First-principles data

DFT (r2SCAN) gives Sr2LaV2O7 in I4/mmm a shear modulus G of 86 GPa and a Young's modulus of 219 GPa.

r2SCAN+U predicts that MoO3 in R-3 has a bulk modulus K of 35 GPa.

DFT (r2SCAN) gives Bi2ZnO4 in P4_2/mbc a V/N of 16.2 Å³/atom.

DFT (r2SCAN) gives the (131) surface of Mn2AlO6 in Pbcn a surface energy γ of 1.24 J m⁻².

hybrid DFT (HSE06) predicts that Ce2Ho3Pa3O16 in P-4m2 has a V/N of 12.8 Å³/atom.

DFT-LDA gives Li2PrAlO4 in I-42m a bulk modulus K of 141 GPa.

DFT (r2SCAN) gives Lu4O2NH5 in P-42m a magnetization M of 0.00 μB per atom.

Experiment gives HfSi (Pnma) a volume of 16.97 Å³/atom (diffraction). DFT (r2SCAN) gives FeB-type HfSi in Pnma a V/N of 16.9 Å³/atom.